DFT results

Task: estimate the GGA-PBE result for the (11-20) surface plane of ordered AlP0.5As0.5 (R3m, #160) (7.9 Å film).
Answer: calculated band gap 1.26 eV

Q: What does PBE0 give for TiHfS4 (F222)?
A: The calculated band gap is 1.24 eV.

Q: What does PBE+D3(BJ)+SOC give for the rubidium strontium chloride RbSrCl3 (P4/mbm, #127)?
A: The calculated band gap is 5.00 eV.

Q: What does GW (G0W0@PBE) give for the indium gallium aluminum phosphide InGaAl4P6 (C222, #21)?
A: The calculated band gap is 2.21 eV.

Q: What does PW91 give for the molybdenum ruthenium nitride MoRuN2 (P6_3/mmc, #194)?
A: The calculated band gap is 0.00 eV.

Task: estimate the PBE0@PBE result for Hf2ZrS2Se4 (Cm, #8).
Answer: calculated band gap 1.77 eV

Experiment gives GeO2 (rutile, P42/mnm) a band gap of 4.68 eV (10 K, optical absorption).
Task: estimate the SCAN result for GeO2 (P6_3/mmc, #194).
Answer: calculated band gap 3.22 eV

Task: estimate the PBE0@PBE result for the (010) surface plane of ordered Ga0.5Al0.5As (Pmc2_1, #26) (13.8 Å film).
Answer: calculated band gap 2.54 eV

Experiment gives HfTiO4 (orthorhombic, Pbcn) an optical gap of 3.42 eV (nanostructure, nanocrystalline sputtered film, allowed indirect transition, optical transmission).
Task: estimate the GGA-PBEsol result for the (100) surface of HfTiO4 (C2/m) (5.0 Å film).
Answer: calculated band gap 2.72 eV

In the lab, bulk Sb2Te3 (R-3m) shows a band gap of 0.3 eV (300 K).
Q: What does r²SCAN give for an atomically thin sheet of rhombohedral Sb2Te3 (R-3m, #166) (1 layer)?
A: The calculated band gap is 0.94 eV.

In the lab, bulk HfO2 (amorphous) shows a band gap of 5.7 eV (electron energy loss spectroscopy).
Q: What does HSEsol give for the (001) surface plane of rutile HfO2 (6.4 Å film)?
A: The calculated band gap is 5.66 eV.

Task: estimate the GGA-PBE result for the (110) surface plane of ordered HfTa0.5Nb0.5C2 (P4/mmm, #123) (11.4 Å film).
Answer: calculated band gap 0.00 eV